Task: estimate the GGA-PBEsol result for ordered Ga0.2Al0.8N [Imm2].
Answer: transverse acoustic velocity v_T in polycrystalline form 5.494 km/s and Θ_D (elastic) 825.7 K

Task: estimate the GFN1-xTB (tight binding) result for Pb3CdSeTe3 [Amm2] (remark: doubtful: it relaxed to a cell whose proportions differ from the given one's by over 8%).
Answer: bulk elastic modulus 74 GPa

Q: What does MACE-MPA-0+D3(BJ) (machine-learned potential) give for ringwoodite (Mg2SiO4) (-3.6% biaxial strain in the (001) plane)?
A: The volume per atom is 9.1 Å³ per atom.
Measurements on unstrained Mg2SiO4 (Fd-3m) find a volume of 9.36 Å³/atom (diffraction).

Q: What does PET-OMat-S (machine-learned potential) give for Mg3Ca [Pm-3m] (remark: without LO-TO splitting)?
A: The ω_max(Γ) is 218 1/cm.